Simulation summary

Formula	Space group	System	Theory	Remark	Result	experimental value
BaPd2GeAs	I4/mmm	-	PET-OMAD-S (machine-learned potential)	-	VRH shear modulus G 34.66 GPa; Young's modulus (Voigt–Reuss–Hill average) 91.92 GPa; stiffness matrix element C11 129.1 GPa; stiffness matrix element C12 59.10 GPa; stiffness matrix element C13 73.09 GPa; stiffness matrix element C33 124.4 GPa	-
tetradymite (Bi2Te2S)	R-3m	Gd substituting for Bi, 1 in 14	HISS	-	computed maximum bandgap in the neighbourhood of the Fermi energy 0.979 eV; computed highest occupied to lowest unoccupied eigenvalue gap 0.979 eV; cell spin magnetic moment 7 μB; maximum site-projected spin moment 6.998 μB	undoped Bi2Te2S (R-3m): band gap 0.22 eV (polycrystal, from the Seebeck coefficient against temperature)
HfSnSe2Te2	C2/m	(100) surface, 12.5 Å film	TM	doubtful: it includes the strain energy of another functional's geometry	surface energy 0.1 J/m²	-
rhombohedral Cr1 Ge1 Mn2 S6	R3, No. 146	neutral vacancy on the S sublattice (V_S) (site 2 of 2), 30-atom cell	DFT (PBEsol)	-	average outward displacement of the defect's nearest neighbors -0.208 Å; max. displacement of host atoms 0.933 Å	-
orthorhombic In1 P1 Rh2	Pmmn, No. 59	(100) surface plane, 3.5 Å film	DFT (PBEsol)	-	surface energy 1.3 J/m²	-
tetragonal As3 Cs1 Mg4	P4/mmm, No. 123	neutral vacancy on the Cs sublattice (V_Cs), 32-atom cell	hybrid DFT (HSE06)	-	computed maximum bandgap in the neighbourhood of the Fermi energy 1.823 eV; computed highest occupied to lowest unoccupied eigenvalue gap 0.000 eV	-
hexagonal Co1 Cs1 F3	P6₃/mmc, No. 194	(112̄0) surface plane, 12.5 Å film	r²SCAN+rVV10	doubtful: the reference from which the result counts may be unsound	surface energy 0.2 J/m²	-
Ag2 Al1 Ti1	-	(110)-oriented slab, about 8 Å thick	vdW-DF-C09	-	net spin moment 0.3 μ_B/atom	-
tetragonal Ir1 Nb3 Pt2	P4/mmm, No. 123	-	PET-OMAD-S (machine-learned potential)	-	stiffness matrix element C44 138.6 GPa; Poisson's ratio (Hill) 0.294; polycrystalline P-wave velocity 4.983 km/s; isotropic aggregate V_S 2.691 km/s; elastic-constant Debye temperature T_D 356.8 K	-
orthorhombic Hf1 Sc1 Ti5 Zr1	Amm2, No. 38	-	DFT (r2SCAN)	-	mean bond length at the Ti site for 12-fold coordination 3.012 Å	-
triclinic Au1 Bi1 F12 Sb1	P1, No. 1	-	rev-vdW-DF2	-	mean atomic volume 15 A^3/atom	-
monoclinic Cl3 K1 Tc1	Cc, No. 9	neutral vacancy on the K sublattice (V_K) (site 1 of 2), 40-atom cell, from the pure elements	r²SCAN+rVV10	doubtful: it includes the strain energy of another functional's geometry	defect formation energy 3.5 eV	-